Crystal, Symmetry, System, Method, Remark, Result, observed
(010) HZO surface, P21/c, 7.3 Å film, HSE06@PBE, -, ionization energy 8.69 eV, -
A15 trimolybdenum silicide, Pm-3n, "Zn-on-Si substitution (ZnSi), 1 in 8", DFT-PBE, -, substitution energy 1.09 eV, -
wurtzite MgSe, P63mc, "(11-20) surface, 6.3 Å film", HSE06@PBE, -, calculated smallest direct gap 3.713 eV, "bulk MgSe (zincblende, F-43m): band gap 4.0 eV"
Hf3Se5Te3Zr, Pm, "Cl-on-Se substitution (ClSe) (site 2 of 5), 1 in 10", PBE+D3(BJ), -, lattice constant a 6.504 Å; lattice constant b 3.771 Å; lattice constant c 12.69 Å; mean distance from the doped site to its 3 nearest neighbours 2.688 Å; change in volume per atom -0.468 %, -
HfO8Ti3, Pm, -, DFT-PBEsol, -, lattice constant a 6.034 Å; lattice constant b 3.790 Å; lattice constant c 9.143 Å, -
C2SiW, P63mc, "neutral Si vacancy (VSi), 32-atom cell, from the pure elements", SevenNet-l3i5 (machine-learned potential), -, formation energy 4.43 eV, -
SrCO3, Pnma, "(110) surface, 11.2 Å film", revPBE, doubtful: it includes the strain energy of another functional's geometry, surface energy 0.46 J/m2, -
Ag4BiNa2NbTe8, Amm2, -, optB86b-vdW, doubtful: it includes the strain energy of another functional's geometry, formation energy -0.12 eV/atom, -
Rb2PtI6, Fm-3m, "(111) surface, 6.4 Å film", DFT (LDA), doubtful: it includes the strain energy of another functional's geometry, surface energy 0.12 J/m2, -
B1 rubidium chloride, -, -, MS2, -, calculated smallest direct gap 5.694 eV, band gap 8.5 eV
Mo2W3, -, "slab cut parallel to the (100) plane, about 13 Å thick ({211} on the underlying cubic axes), with Ta for the outermost W", WC, -, density of states within about 0.2 eV of the Fermi level 0.724 states/eV per atom, -
magnesium metasilicate, C2/m, "neutral Mg vacancy (VMg), 30-atom cell, from the pure elements", SevenNet-0+D3(BJ) (machine-learned potential), -, formation energy 7.80 eV, -
Cu3NaSe4Ti, P-43m, -, DFT-HSE06, -, calculated band gap 2.42 eV, -
(100) Ge2NiPd2Ru surface, P4/nmm, 7.3 Å film, DFT-PBEsol, -, surface energy 1.60 J/m2, -
GeMgO6SnZn, R3, -, DFT-PBEsol, -, elastic Debye temperature 502.7 K, -
barium disilicide, -, "slab cut parallel to the (11-20) plane, about 10 Å thick", DFT (LDA), -, work function 3.32 eV, -